Computed values

Formula & Space group & Theory & Volume per atom [Å3/atom] & measured \\
\hline
MnPbTeO6 & P312, no. 149 & r2SCAN+rVV10 & 13 & - \\
hexagonal Laves phase Be2Fe & - & r2SCAN meta-GGA & 9 & volume = 8.84 Å³/atom (diffraction) \\